DFT results

YCo5 (space group P6/mmm) (-0.5% biaxial strain in the (0001) plane) was studied in LDA, where its magnetic moment equals 1.09 μB/atom. Experiment gives unstrained YCo5 (P6/mmm) a saturation moment per atom of 1.333 μB (4 K, saturation magnetisation).
ZrVN2 (space group P4/mmm) was studied in HSEsol (remark: doubtful), where its magnetic moment equals 0.52 μB/atom.
Within LAK, LaScMn2O6 (space group P-3m1) (on the lattice of LuScMn2O6) is found to have a magnetic moment of 0.80 μB/atom.
Within r²SCAN, AuInCr4S8 (space group F-43m) is found to have a magnetic moment of 0.86 μB/atom.
Within HSE, gadolinium oxide bromide (GdOBr) (space group P4/nmm) (-3% biaxial strain in the (001) plane) is found to have a magnetic moment of 2.33 μB/atom.
Within WC, MnFe2Ni9 (space group P-3m1) (+1.5% biaxial strain in the (0001) plane, other dimensions held) is found to have a magnetic moment of 1.21 μB/atom.
Within GGA-PBEsol, CoPt3Cu2 (space group P3m1) (-4.5% biaxial strain in the (11-20) plane) is found to have a magnetic moment of 0.37 μB/atom.
Within GGA-PBE, Cd3Mn2Te5 (space group R-3m) (spins alternating (10-10) planes) is found to have a magnetic moment of 0.00 μB/atom.
Rb4V2O5 (space group P2_1/c) was studied in PBE+U, where its magnetic moment equals 0.00 μB/atom.
A two-dimensional (2D) nanosheet of MnMgSSe (on the lattice of MnFeSSe) was studied in LDA, where its magnetic moment equals 1.15 μB/atom.
Within GGA-PBE, B27 iron monoboride (-2.25% biaxial strain in the (001) plane, other dimensions held) is found to have a magnetic moment of 0.57 μB/atom. In experiments on unstrained FeB (beta-FeB type, Pnma), the saturation moment per atom is 0.55 μB (4 K, magnetometry).
A sheet of CoO2 (+1.6% uniaxial strain in its plane, at right angles to a shortest lattice vector) was studied in WC, where its magnetic moment equals 0.33 μB/atom.